| Crystal | Symmetry | Case | experimental value | Functional | Theoretical E$_{gap}$ [eV] |
|---|---|---|---|---|---|
| Zr$_{2}$TiC$_{2}$ | #12 | - | - | r2SCAN+SOC | 0.00 |
| Ti5CN4 | I4/mmm | (001) surface, 10.6 Å film | - | HSE12s | 0.00 |
| HfZrPd$_{2}$Ge$_{2}$ | #31 | - | - | HISS+SOC | 0.00 |
| YRh2Zn2 | P4/mbm | - | - | HISS | 0.00 |
| Cs$_{2}$NaCrF$_{6}$(110) slab | #225 | 12.2 Å film | - | DFT (PBEsol) | 1.65 |
| MgYAl$_{4}$(10$\bar{1}$0) slab | #164 | 4.8 Å film | - | HSEsol | 0.00 |
| Ca$_{2}$LaFe$_{3}$O$_{9}$ | #164 | - | - | r2SCAN meta-GGA | 0.00 |
| Ti$_{2}$PdS$_{6}$ | #2 | - | - | HSE06+D3 | 1.10 |
| antiferrodistortive SrTiO$_{3}$ | - | - | band gap = 3.26 eV (perovskite, single crystal, 3 K, optical absorption) | evGW0@r2SCAN | 3.82 |
| HgZnSe$_{2}$(100) slab | #33 | 3.6 Å film | - | HSE06 hybrid DFT | 2.26 |
| Ti$_{6}$RuFe(100) slab | #139 | 8.5 Å film | - | r2SCAN meta-GGA | 0.00 |
| Zr2S3Se | C2/m | sheet, 2 layers | - | HSE06+D3 | 1.54 |
| Ca$_{2}$CdAuZn$_{4}$ | #6 | - | - | DFT (PBEsol) | 0.00 |
| Mo2VS3Se3 | Cm | - | - | r2SCAN+D3(BJ) | 0.00 |
| YbCu$_{2}$Si$_{2}$ | - | thin (100)-oriented layer, about 8 Å thick | - | HSE06 hybrid DFT | 0.00 |
| Mg$_{3}$BN$_{3}$(0001) slab | #176 | 4.5 Å film | - | HSE06 hybrid DFT | 2.98 |